DFT-PBEsol gives BaSrCa5Bi2SiO6 in Cmcm a total magnetic moment per atom of 0.0 μB per atom.
DFT (r2SCAN) predicts that trigonal Ti₃₀Nb₆WN₃₉ in P-31m has a cell volume per atom of 10 Å3/atom.
DFT (r2SCAN) predicts that rhombohedral Ti₆N₇ in R-3 has a cell volume per atom of 10 Å3/atom.
r2SCAN+rVV10 predicts that triclinic NbSe₂Br₂ in P-1 has a bulk modulus B of 27 GPa.
DFT (r2SCAN) gives hexagonal Si₃N₄ in P6/m a cell volume per atom of 12 Å3/atom. Measurements on Si3N4 (P63/m) find a volume of 10.39 Å³/atom (200 K, diffraction).
r2SCAN+rVV10 predicts that Li5In2SbTe2Se2S4 in P2 has a cell volume per atom of 25 Å3/atom.
DFT (r2SCAN) gives cubic Bi₂O₃ in Fd-3m a cell volume per atom of 18 Å3/atom. In the lab, Bi2O3 (P-421c) shows a volume of 16.91 Å³/atom (diffraction).
DFT (r2SCAN) predicts that monoclinic Sc₆Ir₂O in P2₁/c has a cell volume per atom of 19 Å3/atom.
DFT (r2SCAN) predicts that tetragonal MgCoGe in P4/nmm has a cell volume per atom of 15 Å3/atom.
DFT (r2SCAN) predicts that orthorhombic Hf₄PdGe₄ in Pnma has a mass density of 11.47 g/cm3, a formation energy with respect to competing phases of 42 meV per atom, a cohesive energy of 5.71 eV atom⁻¹ and a density of states at the Fermi level of 0.31 per eV per atom.
DFT (r2SCAN) predicts that AlCr4Te4 in I4/m has a bulk modulus B of 42 GPa.
r2SCAN+rVV10 gives the (211) surface of SrCaI4 in P212121 a surface energy per unit area of 0.3 J m⁻².
DFT (r2SCAN) gives orthorhombic BiBO₃ in P2₁2₁2₁ a total magnetic moment per atom of 0.0 μB per atom.
HSE06 with spin-orbit coupling where it matters, at 300 K predicts that CuPt-ordered GaAlAs₂ in R3m has a density of states effective mass of holes calculated with the HSE06 hybrid functional of 0.59 mₑ.
DFT (r2SCAN) predicts that monoclinic PdPtSe₂ in P2₁/c has a ΔHf of -0.4 eV atom⁻¹.
r2SCAN+U predicts that tetragonal Nd₂NiO₄ in I4/mmm has a cell volume per atom of 13 Å3/atom. As measured, Nd2NiO4 (I4/mmm) has a volume of 12.96 Å³/atom (diffraction).